Calculated properties

With r2SCAN, we obtain for Ga₄ZnMgO₈ (F4̄3m, no. 216) (remark: doubtful) a hole mass (harmonic mean over directions) of 2.424 m_e.

Calculations on alpha-PbO (P4/nmm) with r2SCAN+rVV10 yield a volume of 19.9 Å³/atom. In experiments on PbO (P4/nmm), the volume is 19.83 Å³/atom (295 K, diffraction).

With HSE06+D3, we obtain for AlSeCl (P1̄, no. 2) a calculated band gap of 4.44 eV.

With SOGGA11, we obtain for KRbTeSe (P3m1, no. 156) a calculated band gap of 1.23 eV.

Calculations on Mg2ZnO3 (I4/mmm) (-0.8% uniaxial strain along [001]) with rigid-ion Morse (force field) yield a volume of 9.3 Å³/atom.

With HISS, we obtain for BiZr₂NaTe₂ (R3̄m, no. 166) a density of states within about 0.2 eV of the Fermi level of 0.289 states/eV per atom.

With r2SCAN, we obtain for ZnTe (zinc telluride) (P6₃mc, no. 186) (under 1 GPa) a volume of 28.0 Å³/atom. Experiment gives ZnTe (F-43m) at ambient pressure a volume of 28.08 Å³/atom (diffraction).

With PBEsol+DMFT, we obtain for CoRu₂ (P6₃/mmc, no. 194) a largest lasting moment of a d shell in the paramagnet of 0.465 μB, a largest instantaneous moment of a d shell of 1.585 μB and a mass enhancement of the quasiparticles of 1.476.